Computed values

crystal	symmetry	case	theory	result	expt.
monoclinic BiCd₂AlO₆(001) slab	P2₁/c	-	r2SCAN+rVV10	surface energy 1.45 J/m2	-
Ti7Se	Fm-3m	-	DFT-r2SCAN	bulk modulus 114 GPa	-
HfWSi	Pnma	(112) surface	DFT-r2SCAN	surface energy 2.56 J/m2	-
monoclinic CsNi(SCN)₃	P2₁/c	-	r2SCAN+rVV10	formation energy -0.15 eV/atom	-
CuAu II(001) slab	-	-	DFT-r2SCAN	surface energy 1.26 J/m2	-
monoclinic CuGe₂As₃	Cc	-	DFT-r2SCAN	formation energy -0.06 eV/atom	-
monoclinic Ti₄GeSi₃	P2₁/m	dilute-limit Ir incorporation	DFT-r2SCAN	heat of solution of Ir 0.23 eV; heat of solution of Ir at saturation 1.86 eV; change of volume by one atom of Ir 4.1 Å³	-
Y16C7AsS8	P-1	-	DFT-HSE06	formation energy -1.52 eV/atom	-
orthorhombic Mg₅ZnN₄	Pmmn	-	G₀W₀@r2SCAN (with r2SCAN's spin-orbit coupling added)	calculated least direct gap by G0W0 with spin-orbit coupling 2.50 eV; calculated excess of the least direct gap over the band gap by G0W0 with spin-orbit coupling 0.11 eV	-
Cu2MgSiSe4	Pmn21	(110) surface	r2SCAN+rVV10	surface energy 0.42 J/m2	-
monoclinic Ca₅CdO₆	C2/m	-	DFT-r2SCAN	volume 13.6 Å³/atom	-
rhombohedral CoAl₁₅Sb₁₂As₄	R3m	-	r2SCAN+rVV10	magnetic moment 0.06 μB/atom	-
trigonal Mg₂ZnO₃	P3̄m1	-	r2SCAN+U	bulk modulus 175 GPa	-
PrRhBr	P-3m1	(0001) surface	r2SCAN+rVV10	work function 4.70 eV	-
Cd4ZnSe5	R3m	-	DFT-HSE06	calculated band gap 1.52 eV	-
triclinic In₂₈Ga₃BO₄₈	P1̄	-	G0W0 with spin-orbit coupling	calculated band gap 2.81 eV	-
1T-hafnium ditelluride(0001) slab	P3̄m1	-	r2SCAN+D4	work function 4.87 eV	-
tetragonal K₂CuCl₅	I4mm	-	r2SCAN+rVV10	depth of the self-trapped hole's level 0.29 eV; hole self-trapping energy 0.13 eV	-
triclinic WMo₇(P₂O₇)₈	P1̄	-	r2SCAN+U	density 3.58 g/cm³; energy above competing phases 8 meV/atom	-
cubic barium disilicide(520) slab	-	-	DFT-r2SCAN	surface energy 0.75 J/m2	-
triclinic BiZrO₄	P1̄	-	DFT-HSE06	calculated least direct gap 2.11 eV; calculated band gap with spin-orbit coupling 2.11 eV	-
tetragonal Mn₃Co₄Ge	I4/mmm	-	DFT-r2SCAN	formation energy -0.19 eV/atom	-
Sc10Bi3Te3	P-62m	-	r2SCAN+rVV10	volume 23.2 Å³/atom	-
tetragonal RuAuBe₂	P4/mmm	-	DFT-r2SCAN	volume 11.7 Å³/atom	-
tetragonal Ga₄SnSb₂Se(102) slab	I4̄2m	-	HSE06, as a correction to r2SCAN+rVV10	ionisation energy by HSE06 4.81 eV; electron affinity by HSE06 4.01 eV	-
tetragonal Nd₂ZnSb₄	P4̄m2	-	r2SCAN+rVV10	density 7.29 g/cm³; energy above competing phases -29 meV/atom; states at Fermi level 0.34 per eV per atom	-
calcium metaborate-I	-	-	DFT-r2SCAN	volume 11.0 Å³/atom	volume = 10.98 Å³/atom (diffraction)
NaSn2S3	Immm	(103) surface	RPBE	work function 4.29 eV	-
Ba2MgF6	I4/mmm	-	DFT-HSE06	calculated band gap 9.00 eV	-
hexagonal Mg₁₀Zn₃Ga₃(101̄2) slab	P6̄2m	-	RPBE	adsorption energy of H by RPBE -0.05 eV	-
tetragonal Y₂PbS	I4₁/amd	-	DFT-r2SCAN	shear modulus 41 GPa; Young's modulus 103 GPa	-
monoclinic La₄SnO₈	C2/m	-	r2SCAN+U+rVV10	magnetic moment 0.00 μB/atom	-